DFT-r2SCAN run on Zr3Li3Se4S2 (Fddd) finished: E_f = -1.57 eV per atom
DFT-r2SCAN run on Al2ZnHf (P4/mmm), (111)-oriented surface finished: E_vac − EF = 4.53 eV
r2SCAN+rVV10 run on Cu3KS2 (P-3m1) finished: density ρ = 3.64 g/cm^3, ΔE vs. competing phases = 25 meV per atom, cohesive energy of the solid = 3.81 eV per atom; vs experimental value: Cu3KS2 (CsAg3S2 type, C2/m): density = 4.46 g/cm³ (X-ray density, X-ray diffraction)
DFT-r2SCAN run on Tl2CdSnTe4 (I-42m) finished: density ρ = 7.03 g/cm^3, ΔE vs. competing phases = -8 meV per atom, cohesive energy of the solid = 2.59 eV per atom
r2SCAN+U run on WTi2O6 (P-31m) finished: largest site-resolved magnetic moment = 0.94 μB, saturation magnetization = 0.24 T, energetic preference for ferromagnetism over the lowest-lying alternative ordering = 2 meV per magnetic atom
DFT-r2SCAN run on Be5H2Se4 (I-4) finished: magnetization M = 0.00 μB/atom
DFT-r2SCAN run on Cs4Pt3S5 (R-3) finished: ΔE vs. competing phases = 35 meV per atom
DFT-r2SCAN run on TaHfLaO6 (Pna2_1), temperature: 300 finished: phonon thermal conductivity κph in the direction where it is highest, from the Boltzmann equation with r2SCAN at 300 K = 8.08 W/m·K, isotopically pure average lattice thermal conductivity at 300 K (r2SCAN, BTE) = 6.57 W/m·K, four-phonon scattering fraction for heat-carrying modes at 300 K from the Boltzmann transport equation with r2SCAN = 3.0 %, phonon mean free path at 50% cumulative lattice thermal conductivity at 300 K (BTE, r2SCAN) = 50.9 nm, κph,a (300 K, r2SCAN BTE) = 5.40 W/m·K, phonon thermal conductivity along b at 300 K from r²SCAN Boltzmann transport calculations = 6.01 W/m·K
DFT-PBEsol run on Tc5Ge2As2 (C2/m) finished: mean atomic volume = 15.6 A^3/atom
DFT-r2SCAN run on SnTi3Ba2O9 (Pmm2) finished: density ρ = 5.71 g/cm^3, cohesive energy of the solid = 6.22 eV per atom
DFT-r2SCAN run on Sc2O3 (Pbcn), temperature: 300 finished: lattice thermal conductivity along the c axis at 300 K (BTE, r2SCAN) = 8.96 W/m·K; vs experimental value: Sc2O3 (Ia-3): thermal conductivity = 18 W/(m K) (295 K)
DFT-r2SCAN run on B-type thulium(III) oxide finished: density ρ = 9.90 g/cm^3, ΔE vs. competing phases = 39 meV per atom; vs experimental value: Tm2O3 (cubic, Ia-3): density = 8.806 g/cm³
r2SCAN+U with independent particles and r2SCAN+U's gap run on TcMoLaSrO6 (P2_1) finished: variation of the optical absorption onset with polarisation = 0.27 eV, high-frequency dielectric constant ε∞ in the independent-particle approximation = 6.90, linear absorption coefficient at a wavelength of 589 nm = 5.68 per μm, theoretical maximum solar cell efficiency for a film 30 nm thick = 6.8 %
DFT-r2SCAN run on Zr3Tm (Pm-3m) finished: E_f = 0.12 eV per atom
r2SCAN with the gap of HSE06, with independent particles run on PbBi2S4 (R-3m) finished: imaginary refractive index k of the film at 365 nm = 3.05, 365 nm refractive index (RI) of the film = 4.86
DFT-r2SCAN run on Ag3Mg (Pmmn) finished: E_f = -0.13 eV per atom
DFT-r2SCAN run on Ag2RhIrS4 (P-3m1), (10-11) surface (remark: may be polar) finished: surface formation energy = 0.86 J/m2
DFT-HSE06 run on Ga2ZnON2 (Cmc2_1) finished: magnetization M = 0.00 μB/atom
DFT-r2SCAN run on Ti2NiSi2 (C2/m) finished: compression modulus = 171 GPa
DFT-r2SCAN run on CaBa5P3 (P31m) finished: lowest principal plasma energy = 0.96 eV, plasma frequency anisotropy ωp,mid/ωp,max along the principal axes = 1, α_sol (flat surface) = 75 %, T_vis (daylight, 200 nm thick film) = 1 %, localised surface plasmon Q factor (−ε1/ε2) for 555 nm light = 0.00, reflectivity at 555 nm = 24 %
r2SCAN+U run on PtNi2GeO6 (R3), temperature: 300 (remark: without scattering by spins) finished: lattice thermal conductivity along the most conductive direction at 300 K (BTE, r2SCAN+U) = 20.56 W/m·K, directionally averaged isotopically pure lattice thermal conductivity κ_lat at 300 K from the Boltzmann transport equation with r²SCAN+U = 20.74 W/m·K, κL along a at 300 K (BTE, r2SCAN+U) = 20.56 W/m·K, lattice contribution to the thermal conductivity along b at 300 K (Peierls–Boltzmann equation, r2SCAN with a Hubbard U correction) = 20.56 W/m·K, κL along c at 300 K (r2SCAN+U, phonon BTE) = 20.19 W/m·K
DFT-r2SCAN run on LaBa2As2Cl (P-3m1), (0001)-oriented surface finished: ionization potential (IP) = 3.72 eV
linear response in r2SCAN run on AgRb3 (P2_1/m), spin-orbit: if heavy finished: electron-phonon coupling strength from r²SCAN with any correction for spin-orbit interaction = 0.13
r2SCAN with the gap of HSE06, with independent particles run on AgYGeTe3 (R3m) finished: max. principal RI (λ = 1550 nm) = 3.37
DFT-r2SCAN run on ScB3C3 (P-62m) finished: E_f = -0.36 eV per atom
r2SCAN+rVV10 run on Pt3Na2Sb2O12 (P-1) finished: G = 40 GPa, E-modulus = 102 GPa
strained cells' stresses (r2SCAN+rVV10) run on CdAs (Pbca), temperature: 300, bands: hse06, carriers: holes, doping: 19 finished: longitudinal modulus CL as entered in AMSET = 98 GPa
r2SCAN+rVV10 run on NaBH4 (P42/nmc) finished: mean atomic volume = 8.7 A^3/atom
AMSET, without screening, in r2SCAN with spin-orbit coupling run on half-Heusler RuZrTe, temperature: 900, carriers: holes, doping: 19 finished: μp at 900 K from AMSET = 13 cm²/Vs, thermoelectric power from AMSET for 10¹⁹ holes/cm³ at 900 K = 608 μV K⁻¹, AMSET power factor S²σ at optimal hole doping at 900 K = 84.2 μW/(cm K²)
r2SCAN+rVV10 run on Sn2Sr6NF (Fm-3m) finished: magnetization M = 0.00 μB/atom
DFT-r2SCAN run on Nb8Ga7InBa16O48 (Fm-3m) finished: E_f = -2.94 eV per atom
r2SCAN+U run on CdCu3Si4O12 (Im-3) finished: E_f = -2.07 eV per atom